Computed values

Compound  Symmetry  Case  Functional  Remark  Result  measured
Ga2In3As4Sb  Imm2  -  MACE-MPA-0 (machine-learned potential)  -  bulk modulus B0 51 GPa  -
Al2SeS  R3m  2D sheet, 3 monolayers  PBE+D3(BJ)  -  average nearest-neighbor distance ⟨dNN⟩ 2.385 Å; thickness t measured between outermost atomic centres 20.80 Å; average layer spacing d_avg 7.990 Å  -
BiSb3Se2Te4  Cm  2D sheet, 1-layer  HSE06@PBE  -  computed direct band gap 1.356 eV  -
MoTa  Cmmm  -  GGA-PBE  -  density of states within about 0.4 eV of the Fermi energy 0.734 states/eV per atom  -
monoclinic GaAlO3  C2/m  (100) surface, 17.3 Å film  LDA  -  conduction band minimum below the vacuum level 3.76 eV  -
Fe (001)  Fm-3m  d_slab = 5.1 Å  GGA-PBEsol  doubtful  density of states within about 0.2 eV of the Fermi energy 2.627 states/eV per atom  -
Ge3SiO8  C2/m  Sb_Si, sublattice concentration 1/4  optB88-vdW  doubtful: it includes the strain energy of another functional's geometry  energy of substitution 5.26 eV  -
Rb3Au3Sb2  R-3m  -  PET-MAD-S 1.6 (machine-learned potential)  -  enthalpy of formation -0.54 eV per atom  -
Cd3HgS3Se  P3m1  neutral Cd_i, 32-atom supercell  r²SCAN  -  greatest distance moved by any host atom 2.725 Å  -
Y5Ru2  C2/c  -  GGA-PBE  -  density of states within about 0.4 eV of the Fermi energy 0.799 states/eV per atom  -
chalcopyrite GaCuSe2  I-42d  -  CHGNet 0.3.0 (machine-learned potential)  -  highest Gamma-point phonon wavenumber of the calculated cell 154.3 1/cm  -
hydrophilite (CaCl2)  -  Te_Cl, sublattice concentration 1/16  r²SCAN  -  cell length a 6.286 Å; unit-cell edge length b 6.581 Å; c-axis length 4.183 Å; average nearest-neighbor distance at the 3-coordinate dopant site 3.071 Å; relative change in volume per atom 2.318 %  -
half-Heusler LiCdAs  F-43m  (110) surface, 8.9 Å film  GGA-PBE  -  average nearest-neighbor distance ⟨dNN⟩ 2.691 Å; geometric slab thickness excluding atomic radii 7.029 Å; shortest interatomic distance d_min 2.668 Å  -
γ-LiBO2 (110)  -  d_slab = 8.9 Å  PW91  -  computed energy band gap 5.44 eV  bulk LiBO2 (P21/c): optical gap = 7.56 eV (vacuum-UV transmission cutoff)
SbAs  R3m  (11-20) surface, 10.1 Å film  LDA  doubtful: the gap is so narrow that the bands may be crossed or inverted  computed direct band gap 0.171 eV  -
Ge2CO2  I-4m2  neutral Va_O, 25-atom supercell  HSE06@PBE  -  computed largest spacing between adjacent energy levels near the Fermi level 1.982 eV; computed energy separation between the highest filled and lowest empty states 1.982 eV  -
HfSeTe  P3m1  2D sheet, 4 monolayers  optB88-vdW  -  density of states within about 0.2 eV of the Fermi energy 0.190 states/eV per atom  -
HfGeW2O10  Pmm2  -  GGA-PBEsol  -  average volume per atom 12.6 Å^3/atom  -
TaS2  -  sheet  GGA-PBEsol  -  density of states within about 0.4 eV of the Fermi energy 0.615 states/eV per atom  -
BiSnSbTe4  R3m  2D sheet, 1-layer  rev-vdW-DF2  -  average nearest-neighbor distance ⟨dNN⟩ 3.086 Å; thickness t measured between outermost atomic centres 11.23 Å; cell length a 4.370 Å  -
LiBGeO4  I-4  -  GGA-PBE  doubtful: it includes the strain energy of another functional's geometry  enthalpy of formation -2.03 eV per atom  -
Ga2AlAs3  Imm2  (010) surface, 12.2 Å film  revTPSS  -  conduction band minimum below the vacuum level 4.17 eV  -
CeOS  P3m1  -  PBE+D3(BJ)  -  elastic constant C33 58.92 GPa; elastic constant C44 10.31 GPa  -
HfO2 (100)  P42/nmc  d_slab = 3.6 Å  GGA-PBEsol  -  conduction band minimum below the vacuum level 2.25 eV  HfO2 (phase not stated): electron affinity = 2.5 eV